Calculated properties

PBEsol gives Ta2WSiC4 (P3m1, trigonal) (remark: without LO-TO splitting) a highest zone-center phonon of 727 cm-1.
PBEsol predicts that ordered Sc0.5Al0.5N (R3m, rhombohedral) (+2% axial strain in the [0001] direction) (remark: without LO-TO splitting) has a highest zone-center phonon of 669 cm-1.
PBEsol predicts that Fe4PtNi (Cmmm) (remark: without LO-TO splitting) has a highest zone-center phonon of 298 cm-1.
PET-OMat-S (machine-learned potential) predicts that Cs2AgRhCl6 (Fm-3m, cubic) (remark: without LO-TO splitting) has a highest zone-center phonon of 278 cm-1.
PET-MAD-S 1.6 (machine-learned potential) predicts that LiThNS (R-3m) (remark: without LO-TO splitting) has a highest zone-center phonon of 544 cm-1.
r²SCAN predicts that Mg3Zn4Se7 (R3, rhombohedral) (remark: without LO-TO splitting) has a highest zone-center phonon of 299 cm-1.
optB88-vdW gives PtTe (P63/mmc, hexagonal) (remark: without LO-TO splitting) a highest zone-center phonon of 140 cm-1. As measured, PtTe (R-3m) has a highest zone-centre phonon of 185.1 cm⁻¹ (film, Raman).
PET-OMAD-S (machine-learned potential) gives Li2MgPbSe3S (P1) (remark: without LO-TO splitting) a highest zone-center phonon of 378 cm-1.
PET-OMAD-S (machine-learned potential) predicts that SrAgZnGa2 (I-4m2, tetragonal) (remark: without LO-TO splitting) has a highest zone-center phonon of 193 cm-1.
r2SCAN+D3(BJ) gives YClBr2 (C2/m, monoclinic) ((001) in-plane biaxial strain of +2.25%, no out-of-plane cell relaxation) (remark: without LO-TO splitting) a highest zone-center phonon of 258 cm-1.
PET-OMat-S (machine-learned potential) predicts that Bi2Sc2AlN5 (R3m, rhombohedral) (remark: without LO-TO splitting) has a highest zone-center phonon of 588 cm-1.
LDA gives CsRbMgSe2 (I-4m2) (remark: without LO-TO splitting) a highest zone-center phonon of 209 cm-1.
MACE-MPA-0 (machine-learned potential) predicts that NiSi2 (Fm-3m) (+4.5% shear strain between [110] and [001]) (remark: without LO-TO splitting) has a highest zone-center phonon of 286 cm-1.
HSE06 predicts that Li2HgSnSeTe3 (Cm, monoclinic) (+0.8% axial strain in the [010] direction) (remark: without LO-TO splitting) has a highest zone-center phonon of 343 cm-1.
rVV10 gives Ga2Se2S (Cm) (-4.5% biaxial strain in the (100) plane, other dimensions held) (remark: without LO-TO splitting) a highest zone-center phonon of 342 cm-1.
r²SCAN predicts that ScCuOTe (P4/nmm) (remark: without LO-TO splitting) has a highest zone-center phonon of 520 cm-1.